Benchmark for BaPd5 (P6/mmm)

Density. In the lab it is 9.66 g/cm³ (CaCu5 type, X-ray density, X-ray powder diffraction). Calculations give 9.91 g/cm³ with DFT (PBEsol), 9.58 g/cm³ with r2SCAN meta-GGA, 9.35 g/cm³ with DFT (PBE), 9.04 g/cm³ with BEEF-vdW and 10.13 g/cm³ with DFT-LDA.

Lattice constant a. Measurements give 5.54 Å (CaCu5 type, X-ray powder diffraction), 5.503 Å (powder X-ray diffraction) and 5.49 Å (quoted from Pearson's handbooks). Calculations give 5.434 Å with DFT-LDA, 5.468 Å with DFT (PBEsol) and 5.543 Å with r2SCAN meta-GGA.

Lattice constant c. Experiment gives 4.351 Å (powder X-ray diffraction) and 4.34 Å (quoted from Pearson's handbooks). Calculations give 4.328 Å with DFT (PBEsol), 4.36 Å with r2SCAN meta-GGA and 4.292 Å with DFT-LDA.